Computed values

Formula, Symmetry, Theory, Remark, Result, observed
NdFeO3 perovskite, -, rev-vdW-DF2, -, unit-cell edge length a 5.649 Å; unit-cell parameter b 7.745 Å; c-axis lattice parameter 5.427 Å, "a = 5.59, b = 7.76, c = 5.45 Å (orthorhombic perovskite, 300 K, Pnma setting, neutron powder diffraction, on the paper's own axes)"
marcasite CrSb2, -, vdW-DF2, -, unit-cell edge length a 6.161 Å; unit-cell parameter b 7.158 Å; c-axis lattice parameter 3.553 Å, "a = 6.028, b = 6.874, c = 3.272 Å (powder, on the paper's own axes)"
rock-salt CdO, -, DFT (PBEsol), -, volume 12.9 Å³ per atom, volume 12.94 Å³/atom (diffraction)
NaVSi2O6, #15, PBE0, -, V spin moment 1.52 μB, -
Tm2S3, Ia-3, MS2, 4f levels left out, computed min. direct gap 2.50 eV, -
Ni2TiSn, #225, HSEsol, -, volume 13.5 Å³ per atom, volume 14.11 Å³/atom (diffraction)
α-Ta5Si3, -, r2SCAN+rVV10, -, volume 15.7 Å³ per atom, volume 15.76 Å³/atom (diffraction)
alpha-WB, I41/amd, r2SCAN meta-GGA, -, C33 618 GPa; C44 243 GPa; C66 270 GPa, -